First-principles data

[SevenNet-l3i5 (machine-learned potential)] Cr2MnNbO8 (Cm): volume = 12 Å³ per atom
[DFT (PBEsol)] CsF6LaZn (P312): shear modulus (Hill average) = 8.75 GPa, Young's modulus (Hill average) = 23.52 GPa, elastic constant C11 = 49.82 GPa, elastic constant C12 = 32.25 GPa, elastic constant C13 = 16.59 GPa
[r2SCAN meta-GGA] Au9Cu2Mn (P4/mmm): magnetic moment = 0.4 μB per atom
[r2SCAN meta-GGA] Ag2Ge3 (P63/mmc) (remark: doubtful: it relaxed to a cell whose proportions differ from the given one's by over 8%): volume = 20 Å³ per atom
[DFT (PBEsol)] O7TaY3 (Cmcm), -3% biaxial strain in (010), no Poisson relaxation: electron effective mass = 1.16 electron masses
[HSE06 hybrid DFT] AuInS2 (I-42d), with the lattice vectors of AgInS2: calculated band gap = 0.3 eV
[DFT (PBEsol)] Ga2Ir3Sr (P6/mmm), shear strain of +2.25% between the [1-100] and [11-20] directions (remark: doubtful): density of states within about 0.2 eV of the Fermi level = 0.518 states/eV per atom
[r2SCAN meta-GGA] CrLaO4 (I41/a), FM spin arrangement: formation energy = -2.8 eV per atom
[DFT (PBEsol)] P4PdSn3 (Pc): formation energy = -0.1 eV per atom
[MACE-MPA-0 (machine-learned potential)] Pt3SnY3 (Cmcm): bulk modulus = 87 GPa
[DFT (PBEsol)] CoNi4PtW6 (Amm2), biaxially strained by -4.5% in the (100) plane: density of states within about 0.4 eV of the Fermi level = 0.843 states/eV per atom, energy relative to the unstrained cell = 111.5 meV/atom, mean in-plane stress, positive in tension = -28.96 GPa
[r2SCAN meta-GGA] B2W (P6/mmm), with the lattice vectors of MnB2: calculated band gap = 0.0 eV; vs measured: unstrained B2W (P63/mmc): band gap 0 eV (metallic, no gap)
[HSE06+BSE] Xe (Fm-3m), at 4.5 GPa: refractive index at 589 nm with excitons = 1.916; vs measured: Xe (solid, Fm-3m) at ambient pressure: refractive index 1.485 (at 589 nm, 80 K)
[r2SCAN meta-GGA] As3CsMg2Zn2 (Pmmm): formation energy = -0.6 eV per atom
[DFT (PBEsol)] CaIn2GeO6 (R-3): shear modulus (Hill average) = 59.91 GPa, Young's modulus (Hill average) = 150.3 GPa, elastic constant C11 = 271.8 GPa, elastic constant C12 = 102.5 GPa, elastic constant C13 = 40.18 GPa
[MACE-MPA-0 (machine-learned potential)] ordered Mg0.5Zn0.5Se (I-42d): bulk modulus = 50 GPa
[r2SCAN meta-GGA] Hf3TiRh4Si4 (P-1): volume = 15 Å³ per atom
[v2-sregTM] CoN (F-43m): density of states within about 0.2 eV of the Fermi level = 0.745 states/eV per atom, mean Fermi velocity = 4.809 10⁵ m/s
[vdW-DF3-opt1] GaHfSb2Zr5 (Amm2), biaxially strained by -1% in the (001) plane: density of states within about 0.2 eV of the Fermi level = 0.353 states/eV per atom
[r2SCAN meta-GGA] Na2PbSnO4 (P-6m2): lattice constant a = 3.975 Å, lattice constant c = 9.327 Å, density = 5.672 g/cm³, mean distance to the nearest neighbour = 2.170 Å
[DFT-LDA] Al3Ni2U (P6/mmm) (remark: not the ground state): magnetic moment = 0.2 μB per atom
[DFT (PBEsol)] Co11Hf9 (I4/m): formation energy = -0.4 eV per atom
[MACE-MPA-0 (machine-learned potential)] N3Y2Zr (P-3m1): shear modulus (Hill average) = 131.3 GPa, Young's modulus (Hill average) = 318.8 GPa, elastic constant C11 = 360.0 GPa, elastic constant C12 = 95.29 GPa, elastic constant C13 = 100.2 GPa, elastic constant C33 = 363.9 GPa
[MACE-MPA-0 (machine-learned potential)] L12 Fe3Ge: volume = 12 Å³ per atom; vs measured: Fe3Ge (P63/mmc): volume 12.21 Å³/atom (diffraction)